Calculated properties

DD-RSH-CAM run on Sn2PtSe6 [P-31m, no. 162] finished: calculated bandgap energy = 1.5 eV
rigid-ion Morse (force field) run on SrMgO2 [P3121] finished: V/N = 16 Å³ per atom
DFT-r2SCAN run on Ga3Al3Sb4As2 [P3m1, no. 156] finished: calculated Eg^dir = 0.694 eV
DFT-HSE06 run on Mn2BiS [C2/m, no. 12] finished: calculated bandgap energy = 0.0 eV
PET-OMAD-S (machine-learned potential) run on Cs4AuBr3 [Cmmm, no. 65] finished: lowest optical phonon frequency at Γ (imaginary shown as negative) = 22.91 1/cm
DFT (LDA) run on ordered Sc0.5Al0.5N [R3m, no. 160], pressure: 16 GPa finished: V/N = 11 Å³ per atom
DFT-PBEsol run on Hf3Si5 [P-62m] finished: density of states within about 0.2 eV of the Fermi energy = 0.486 states/eV per atom
DFT-HSE06 run on chalcopyrite magnesium silicon phosphide, pressure: 0.5 GPa finished: calculated bandgap energy = 2.0 eV [measured: MgSiP2 (chalcopyrite, I-42d) at ambient pressure: band gap 2.34 eV (UV-vis-NIR transmittance)]
SevenNet-l3i5+D3(BJ) (machine-learned potential) run on RbScZnBr3Cl3 [P1, no. 1] finished: transverse acoustic velocity vT in polycrystalline form = 1.331 km/s, elastic-constant Debye temperature TD = 142.3 K
DFT-HSE06 run on cesium hexafluoroosmate(V) [R-3, no. 148], uniaxially strained by -3% along [1-100] (remark: without LO-TO splitting) finished: ω_max(Γ) = 693 1/cm
MS-PBEl run on LaCo2NiC [P4/mmm] finished: density of states within about 0.4 eV of the Fermi energy = 0.706 states/eV per atom
MACE-MPA-0 (machine-learned potential) run on Ag2HgSnS4 [I-42m], -0.5% uniaxial strain along [001] finished: V/N = 25 Å³ per atom
revM11 run on phosphorus(V) fluoride [P63/mmc, no. 194], pressure: 1.5 GPa finished: calculated Eg^dir = 15.94 eV
HISS run on YZnSi [I41md, no. 109], lattice fixed to that of LaZnSi finished: calculated bandgap energy = 0.0 eV
DFT-HSE06 run on WNi3Ga2 [P4/mmm, no. 123] finished: density of states within about 0.2 eV of the Fermi energy = 0.419 states/eV per atom
OFR2 run on C40 VSi2 [P6222], +2.4% uniaxial strain along [11-20] finished: V/N = 13 Å³ per atom [measured: unstrained VSi2 (P6422): volume 12.82 Å³/atom (diffraction)]